DFT results

## KAuCl2 [P6_3/mmc, #194]
DFT (PBEsol) results
formation energy: -1.08 eV per atom

## K2MnCl5Br [I4mm, #107]
DFT (r2SCAN) results
formation energy: -1.68 eV per atom

## ordered Sn0.25Ge0.75S2 [P-4, #81]
GLLB-SC results
harmonic mean of the directional hole effective masses: 0.710 m0

## PdSn [P213]
hybrid DFT (HSE06) results
volume per atom: 18.6 Å³/atom
experimental value: PdSn (Pnma): volume 18.74 Å³/atom (diffraction)

## Ca2CdSnN [P4/mmm, #123]
DFT (r2SCAN) results
volume per atom: 21.6 Å³/atom

## Cu2Sc2STe3 [C2], +1.5% biaxial strain in the (100) plane
optPBE-vdW results
strain energy: 2.529 meV per atom
average in-plane stress (tensile positive): 1.167 GPa

## La2O3 [R-3]
DFT (r2SCAN) results
calculated minimum direct band gap: 4.279 eV
experimental value: La2O3 (C-form, Ia-3): optical gap 5.6 eV (film, onset of strong absorption, UV absorption edge)

## KAg2AlF6 [Fm-3m, #225]
hybrid DFT (HSE06) results
calculated minimum direct band gap: 4.968 eV